Task: estimate the CHGNet 0.3.0+D3(BJ) (machine-learned potential) result for TeO2 (P42/mbc) (remark: doubtful: it relaxed to a cell whose proportions differ from the given one's by over 8%; without LO-TO splitting).
Answer: highest zone-center phonon frequency 638 cm⁻¹
In the lab, TeO2 (P43212) shows a highest zone-centre phonon of 786 cm⁻¹ (single crystal, 85 K, Raman scattering).

Task: estimate the r2SCAN meta-GGA result for KInS2 (R3m).
Answer: computed band gap 2.56 eV

Q: What does HSE06+D3(BJ) give for Ga2TeS (R3m) (under 1 GPa)?
A: The volume is 24.1 Å³ per atom.

Task: estimate the DFT-LDA result for Sr3MgIn2 (P4/mmm) (remark: doubtful: it includes the strain energy of another functional's geometry).
Answer: formation energy -0.34 eV per atom

Task: estimate the DFT (PBEsol) result for bismuth oxytelluride (I4/mmm).
Answer: volume 19.9 Å³ per atom

Task: estimate the r2SCAN50 result for Sr2Nb2Se7 (Cmc2_1).
Answer: computed band gap 2.20 eV

Task: estimate the CAM-B3LYP result for LaAs2O4Br (P4/mmm).
Answer: lowest optical phonon at the zone centre (negative if imaginary) -326.7 cm⁻¹

Q: What does CHGNet 0.3.0 (machine-learned potential) give for InAl4AsSb4 (R3m) (ε_[11-20] = -1.5%, uniaxial)?
A: The energy relative to the unstrained cell is 0.298 meV/atom and the uniaxial stress, positive in tension is -0.179 GPa.

Q: What does DFT (PBEsol) give for ZnIn2SnO6 (R-3) (remark: doubtful)?
A: The mean electronic relative permittivity is 4.933, the mean lattice thermal conductivity at 300 K is 5.249 W/(m K), the lattice thermal conductivity across the c axis at 300 K is 5.269 W/(m K), the lattice thermal conductivity along the c axis at 300 K is 5.208 W/(m K), the mean lattice thermal conductivity at 300 K with a single isotope of each element is 5.269 W/(m K) and the long-wavelength refractive index (mean over directions) is 2.221.

Task: estimate the PET-MAD-S 1.6 (machine-learned potential) result for CdZnTe2 (Pmc2_1) (shear strain of +3% between the [100] and [001] directions).
Answer: energy relative to the unstrained cell 1.201 meV/atom and shear stress 0.411 GPa

Task: estimate the r2SCAN+D4 result for NaAgF2 (P6_3/mmc).
Answer: computed smallest direct gap 2.355 eV

Q: What does r2SCAN meta-GGA give for Ba2TiNbO6 (Fm-3m) (under 6 GPa)?
A: The resistivity at 300 K is 15.1 μΩ cm.